First-principles data

## MoAu4 intermetallic (I4/mmm)
r2SCAN+SOC results
N(E) within ~0.2 eV of EF: 0.443 states/eV per atom

## RuRhCo2Al4 intermetallic (I4/mmm), (001) plane strained biaxially by +1.5%
DFT-HSE06 results
N(E) within ~0.2 eV of EF: 0.163 states/eV per atom
E_strain: 7.451 meV atom⁻¹
half-trace of the in-plane stress tensor (compression negative): 6.225 GPa

## Sc2TiZnN (P4/mmm), -4.5% uniaxial strain along [001], other dimensions held
MS-B86bl results
N(E) within ~0.2 eV of EF: 0.558 states/eV per atom
E_strain: 33.71 meV atom⁻¹
stress along the uniaxial loading direction (positive for tension): -15.10 GPa

## TaSeS (R-3m)
r2SCAN+D3(BJ) results
N(E) within ~0.2 eV of EF: 0.542 states/eV per atom

## Ru2CoPt4Ag intermetallic (P4/mmm)
HISS results
N(E) within ~0.2 eV of EF: 0.315 states/eV per atom
spin polarization around the Fermi energy: -30.84 %
highest spin moment of any atom: 2.822 Bohr magnetons

## TiTaNbCo intermetallic (F-43m)
TM results
N(E) within ~0.2 eV of EF: 1.040 states/eV per atom

## D019 MoIr3, uniaxial ε_[1-100] = +3%, ε⊥ = 0
r2SCAN-L results
N(E) within ~0.2 eV of EF: 0.686 states/eV per atom
E_strain: 21.41 meV atom⁻¹
stress along the uniaxial loading direction (positive for tension): 15.50 GPa

## LuNi3Si2 (lutetium nickel silicide) (P6/mmm), (0001) plane strained biaxially by +1.5%
rev-vdW-DF2 results
N(E) within ~0.2 eV of EF: 0.642 states/eV per atom

## CdZr2Mo intermetallic (P4/mmm)
TM results
N(E) within ~0.2 eV of EF: 0.863 states/eV per atom

## Ru2CoAgAl6 (Amm2), at 10 GPa
r2SCAN+SOC results
N(E) within ~0.2 eV of EF: 0.340 states/eV per atom

## Ti3Pd4 (I4/mmm)
DFT-HSE06 results
N(E) within ~0.2 eV of EF: 0.574 states/eV per atom

## UAsTe (P4/nmm)
DFT (LDA) results
N(E) within ~0.2 eV of EF: 2.767 states/eV per atom
spin polarization around the Fermi energy: 86.00 %
highest spin moment of any atom: 2.080 Bohr magnetons
observed: UAsTe (I4/mmm): ordered moment 1.59 μB (for U, at liquid helium temperature, by neutron diffraction)

## RuRh intermetallic (P-3m1)
DFT-PBEsol results
N(E) within ~0.2 eV of EF: 1.161 states/eV per atom

## TiRu2Ni intermetallic (P4/mmm), keeping the WRu2Ni lattice
LAK results
N(E) within ~0.2 eV of EF: 0.965 states/eV per atom
average Fermi velocity: 3.954 10⁵ m/s
spin polarization around the Fermi energy: 1.32 %
highest spin moment of any atom: 0.232 Bohr magnetons

## TiPdNiAl intermetallic (P-6m2), keeping the HfPdNiAl lattice
optB88-vdW results
N(E) within ~0.2 eV of EF: 0.807 states/eV per atom

## Sc5Co (C2/m), -1% biaxial strain in the (001) plane
vdW-DF results
N(E) within ~0.2 eV of EF: 1.366 states/eV per atom